PbGe7 [P3m1] by PET-OMAD-S (machine-learned potential) => cell volume per atom 24.9 Å3/atom
TaMo [#65], cell parameters taken from WMo by r2SCAN meta-GGA => calculated band gap 0.00 eV
perovskite RbMnF$_3$ [#221], under biaxial strain of +2.4% in the (001) plane, other dimensions fixed by DFT (PBE) => magnetic moment per atom 0.00 μ_B/atom
ordered GeS$_{0.5}$Se$_{1.5}$, two-dimensional (2D) nanosheet, cell parameters taken from Sn$_2$SSe$_3$ by DFT (PBEsol) (remark: doubtful) => electron affinity (EA) 6.12 eV
AuSn$_8$Sb [#21], under 8 GPa pressure by DFT (PBE) => average DOS within approximately ±0.2 eV of the Fermi level 0.502 states/eV per atom
CsScMo$_2$O$_8$ [#164] by DFT (PBE) => modulus of rigidity (Hill average) 15.10 GPa, VRH Young's modulus 37.21 GPa, second-order elastic constant C$_{11}$ 75.37 GPa, second-order elastic constant C$_{12}$ 32.43 GPa, second-order elastic constant C$_{13}$ 9.58 GPa
Ba$_2$PbSn$_3$O$_9$ [#123] by DFT (PBE) => unit-cell parameter a 4.162 Å, cell length c 12.48 Å, ρ 7.543 g/cc, mean nearest-neighbour distance 2.248 Å, min. Ba–1NN distance 2.943 Å, longest Ba–neighbour distance in the first coordination sphere 2.955 Å
2H-CuInO$_2$ [#194] by AM05 => cell volume per atom 13.6 Å3/atom [measured: CuInO2 (R-3m): volume = 13.60 Å³/atom (diffraction)]
HfTa$_4$C$_5$ [#71], uniaxial strain ∥ [001]: +1% by DFT (PBEsol) => average DOS within approximately ±0.2 eV of the Fermi level 0.272 states/eV per atom
Sr3Si2As4 [C2/c] by DFT-LDA (remark: doubtful: it includes the strain energy of another functional's geometry) => ΔE$_f$ -0.85 eV/atom
hexagonal-diamond Ge [#194] by DFT (PBE) => cell volume per atom 24.1 Å3/atom [measured: Ge (Fd-3m): volume = 22.64 Å³/atom (298 K, diffraction)]
LiInO2 [I41/amd], +2.4% biaxial strain in the (001) plane by DFT (PBE) => ε$_{zz}$ (z normal to the (001) plane) -3.736 %